In3PAs2 in Pm, No. 6 by B3LYP → calculated E_gap 0.87 eV; vs experimental value: In3PAs2 (alloy, F-43m): band gap = 0.7 eV (0 K, transmission edge and photoluminescence)